First-principles data

HSE predicts that rhombohedral In4NAs2Sb (R3m, rhombohedral) (-3% uniaxial strain along [0001]) has a density of states within about 0.2 eV of the Fermi level of 0.086 states/eV per atom.
r²SCAN predicts that monoclinic NiPd2CuSn4 (C2/m, monoclinic) has a density of states within about 0.2 eV of the Fermi level of 0.446 states/eV per atom.
r²SCAN predicts that Ta3NbSi2 (Cmcm) has a formation energy of -0.61 eV per atom.
SG4 gives tetragonal TaVPd (P4mm, tetragonal) a volume of 15.1 Å³ per atom.
HSE predicts that orthorhombic In2GaAlN4 (Amm2, orthorhombic) has an onset of strong absorption (10 per μm) of 3.568 eV, a reflectance at 589 nm of 18.57 %, a refractive index at 589 nm of 2.509, an extinction coefficient at 589 nm of 0.106, a refractive index at 193 nm of 2.667 and an extinction coefficient at 193 nm of 0.802.
LDA gives monoclinic ZrV2Te4 (C2/m, monoclinic) a net magnetic moment of 0.00 μB per atom.
r²SCAN predicts that tetragonal Y4Rh3Pt (P4/mmm, tetragonal) (+3% biaxial strain in the (110) plane, other dimensions held) (remark: doubtful) has an energy relative to the unstrained cell of 26.92 meV/atom.
GGA-PBEsol predicts that tetragonal LaY2O4I (P4/mmm, tetragonal) (on the lattice of LaBi2O4I) has an elastic constant C11 of 165.3 GPa, an elastic constant C12 of 54.59 GPa, an elastic constant C13 of 15.34 GPa, an elastic constant C33 of 64.64 GPa and an elastic constant C44 of -3.53 GPa.
AM05 predicts that β-HgS (F-43m) has a formation energy of -0.28 eV per atom. As measured, it has a formation enthalpy of -46.7 kJ/mol (298.15 K, critically selected value).
GGA-PBEsol predicts that tetragonal MnFeCo3Pt3 (P4mm, tetragonal) has a volume of 12.6 Å³ per atom.
r²SCAN predicts that orthorhombic Co3Pt5 (Pmm2, orthorhombic) has a density of states within about 0.2 eV of the Fermi level of 0.872 states/eV per atom, a spin polarisation near the Fermi level of -48.08 % and a largest spin moment on one atom of 2.165 μB.
HSE gives orthorhombic BaCaMg4Bi4 (Cmmm, orthorhombic) a formation energy of -0.63 eV per atom.